r2SCAN+rVV10 run on TlPdScCl6 [P312] finished: electron effective mass for density of states calculations = 9.1 m_0, electron effective density of states (Nc) at 300 K = 6.9e+20 cm⁻³, spacing of the two lowest conduction bands in the spin channel of the CBM = 0.01 eV, hole effective mass = 3.6 m_0, mdh* = 4.6 m_0, effective density of states in the valence band at 300 K = 2.5e+20 cm⁻³
DFT (r2SCAN) run on Ni7GaSi2 [I4/mmm] finished: ε″ (interband, 3 eV) = 9.9, ε″ (interband, 5 eV) = 6.8
r2SCAN+rVV10 run on C8H8N2S [P-1] finished: elastic constant C45 = -4.3 GPa, elastic constant C46 = 0.7 GPa, elastic constant C56 = 0.5 GPa
DFT (r2SCAN) run on LaGa3 [P6_3/mmc] finished: Bader partial charge averaged over La sites = 1.41 e, Bader partial charge averaged over Ga sites = -0.47 e
r2SCAN shifted to the HSE06 gap run on K3Tl3PbO8 [R-3m] finished: long-wavelength refractive index = 2.05, ε_inf = 4.20, refractive index at 589 nm = 2.16, double refraction at long wavelengths = 0.147, birefringence at a wavelength of 589 nm = 0.172, direct absorption edge (α = 1 μm⁻¹) = 2.85 eV
DFT (r2SCAN) run on La2Co2Zn3 [C2/m] (remark: metallic, and in good metals electrons carry most of the heat) finished: Pugh's ratio B/G = 2.59, P-wave velocity VP = 3.70 km/s, transverse elastic wave velocity vt = 1.87 km/s, Debye sound velocity vD = 2.09 km/s, Debye temperature (ΘD) = 233 K, minimum lattice thermal conductivity = 0.58 W/m-K
r2SCAN+rVV10 run on TlSbSiSe4 [P2_1/m] finished: dNN(Si–Se) = 2.22 Å, dNN(Sb–Se) = 2.68 Å, dNN(Tl–Se) = 3.23 Å
r2SCAN+U run on Cs3NiF7 [P4/mbm] finished: volume = 19 Å³/atom; vs measured: volume 19.42 Å³/atom (diffraction)
DFT (r2SCAN) run on Ba4PtGa3 [Pmm2] finished: elastic constant C11 = 48.2 GPa, elastic constant C12 = 13.3 GPa, elastic constant C13 = 21.1 GPa, elastic constant C22 = 51.5 GPa, elastic constant C23 = 25.3 GPa, elastic constant C33 = 34.3 GPa
DFT (r2SCAN) run on Ca3Cd3PdO8 [R-3m] finished: effective mass of electrons in the (001) plane = 0.94 m_0, effective electron mass in the c direction = 1.1 m_0
DFT (r2SCAN) run on La2Pd4CuZn3 [P-4m2] finished: ε″ (interband, 3 eV) = 11, ε″ (interband, 5 eV) = 4.6
r2SCAN+rVV10 run on Rb2TiSb2Se6 [C2/m] finished: me*[100] = 1.6 m_0, electron effective mass along b = 2.3 m_0
DFT (r2SCAN) run on K2NiF4-type Ca2SiO4 [I4/mmm] finished: ⟨V_Bader⟩(Ca) = 11.0 Å3, ⟨V_Bader⟩(Si) = 2.5 Å3, ⟨V_Bader⟩(O) = 12.4 Å3
DFT (r2SCAN) run on K3NaIr2O9 [P63/mmc] finished: E_f = -1.2 eV per atom
r2SCAN shifted to the HSE06 gap run on LaInWO6 [P-31c] finished: long-wavelength refractive index = 2.09, ε_inf = 4.36, refractive index at 589 nm = 2.15, double refraction at long wavelengths = 0.068, birefringence at a wavelength of 589 nm = 0.075, Abbe's number = 23
DFT (r2SCAN) run on A15 V3Rh finished: L* = 86, CIELAB a* = 0.00, b* coordinate in CIELAB colour space = 4, CIELAB chroma C* = 4
DFT (r2SCAN) run on La2Au3Sb [Fmmm] finished: first-neighbor distance r(Au–Au) = 2.74 Å, dNN(Au–Sb) = 2.76 Å, dNN(La–Au) = 3.27 Å
DFT (r2SCAN) run on Sc2IrSn [P4/mmm] finished: ⟨V_Bader⟩(Sc) = 11.3 Å3, ⟨V_Bader⟩(Ir) = 25.9 Å3, ⟨V_Bader⟩(Sn) = 30.3 Å3
DFT (r2SCAN) run on LaYGaGe [Amm2] finished: bulk modulus B0 = 68 GPa
hybrid DFT (HSE06) run on YBiO4 [C2/c] finished: calculated Eg = 2.2 eV
r2SCAN+U shifted to the HSE06 gap run on Rb3CaV2F9 [P-3m1] finished: direct absorption edge (α = 1 μm⁻¹) = 5.61 eV, calculated blueshift of the absorption onset from the bandgap = 1.83 eV, direct absorption edge (α = 10 μm⁻¹) = 5.70 eV, direct-transition absorption coefficient α(589 nm) = 0.00 per μm, η_max of an ideal 0.5 μm thick solar cell (direct transitions only) = 0.0 %
DFT (r2SCAN) run on LaZrIr2Al [I-4m2] finished: Ir 5d PDOS per atom integrated over occupied states = 8.0, centroid of the occupied Ir 5d PDOS (EF = 0) = -3.03 eV, Al 3p PDOS per atom integrated over occupied states = 2.1, centroid of the occupied Al 3p PDOS (EF = 0) = -3.28 eV
DFT (r2SCAN) run on Sr2La2O5 [Cmce] finished: Bader partial charge averaged over Sr sites = 1.56 e, Bader partial charge averaged over La sites = 2.03 e, Bader partial charge averaged over O sites = -1.44 e
r2SCAN+rVV10 run on C4H6N2O6 [P-1] finished: elastic constant C44 = 21.2 GPa, elastic constant C55 = 12.2 GPa, elastic constant C66 = 9.5 GPa, elastic constant C14 = -1.4 GPa, elastic constant C15 = -1.7 GPa, elastic constant C16 = -7.0 GPa
DFT (r2SCAN) run on La2Th5O13 [R3m] finished: effective mass of electrons in the (001) plane = 0.60 m_0
DFT (r2SCAN) run on Hf2InC MAX phase finished: ρλ figure of merit along the worst transport axis = 67.7 ×10⁻¹⁶ Ω m²
r2SCAN+rVV10 run on FrKPo2 [P-6m2] finished: principal EFG component Vzz at the Po site = 191 ×10²¹ V/m², EFG asymmetry (Po) = 0.00
r2SCAN+U run on NbVMoO6 [C2/c] finished: volume = 11 Å³/atom
DFT (r2SCAN) run on CuCrSnSe4 [Imma] finished: size of the spin moment per chromium atom with spin-orbit interaction included = 2.92 Bohr magnetons
DFT (r2SCAN) run on BaRh5Si3 [Cmcm] finished: ε′(633 nm) = -1.6, imaginary part of the relative permittivity at 633 nm = 20
DFT (r2SCAN) run on Ti3Co2Au [P4/mmm] finished: magnetic moment = 0.4 Bohr magnetons per atom
hybrid DFT (HSE06) run on Ba3La3YTe8 [R-3m] finished: calculated Eg (with SOC) = 0.00 eV